Simulation summary

linear response in r²SCAN run on Li4IrN2 in P63/mmc finished: electron-phonon coupling λ = 0.18
DFT (r2SCAN) run on Li11O6 in P6_3/mmc finished: density = 2.08 g/cm³, energy above competing phases = 48 meV/atom, cohesive energy = 3.90 eV/atom
DFT (r2SCAN) run on Ti3NbC4 in I4/mmm finished: formation energy = -0.93 eV/atom
r²SCAN+rVV10 run on (10-10) GeSb2 surface in P-3m1 finished: work function = 4.76 eV
ensemble Monte Carlo (on r²SCAN's valleys corrected by HSE06) run on CaAl2Se4 in Cccm, bands: hse06, direction: fastest, kelvin: 300, field: 100, length: 50 finished: maximum drift velocity of electrons = 0.83 10⁷ cm/s, field at which electrons reach 90% of their maximum velocity = 120 kV/cm, fall of the electrons' velocity between the field of its maximum and twice that field = 15 %, drift velocity of electrons at 100 kV/cm = 0.69 10⁷ cm/s, mean energy of electrons at 100 kV/cm = 0.067 eV, mean velocity of electrons over their first 50 nm at 100 kV/cm = 0.68 10⁷ cm/s
r²SCAN+DMFT at 600 K with no U on the anions and a fixed double counting, paramagnetic, from the conductivity under 0.5 eV run on ScTi2N3 in Immm, double counting: fixed, bands: r2scan, kelvin: 600, wavelength: 633 finished: plasma energy of the conductivity under 0.5 eV by DMFT = 5.78 eV
PBEsol, with HSE06's band energies run on AgScO2 in P6_3/mmc, carriers: electrons finished: acoustic phonons' share of the electrons' resistance, to the nearest 5% = 15 %, electrons' density-of-states mass on HSE06's bands = 0.77 mₑ
G0W0 with spin-orbit coupling run on chalcopyrite zinc silicon arsenide finished: calculated band gap = 1.85 eV; vs measured: band gap = 1.7 eV
an optimally tuned hybrid (PBE-based, with a spin-orbit correction) run on monoclinic zirconia in P2_1/c finished: calculated excess of the least direct gap over the band gap, by the optimally tuned hybrid = 0.05 eV
hybrid DFT (HSE06) run on K3(O2)I in P4/mmm finished: calculated least direct gap = 3.35 eV
r²SCAN+rVV10 run on Cs7LiPb8 in C2/c finished: formation energy = -0.35 eV/atom
r²SCAN+U run on La2Ni2O5 in C2/c finished: net magnetic moment = 0.00 μB/atom
DFT (r2SCAN) run on Pd6PH3 in Pmma finished: net magnetic moment = 0.00 μB/atom
DFT (r2SCAN) run on RhGe in Pnma finished: net magnetic moment = 0.00 μB/atom
DFT (PBEsol) run on MnP-type iridium monosilicide finished: formation energy = -0.73 eV/atom; vs measured: formation enthalpy = -128.8 kJ/mol (powder, high-temperature direct synthesis calorimetry)
DFT (r2SCAN) run on Bi2Nb8O7 in I4/mmm finished: bulk modulus = 84 GPa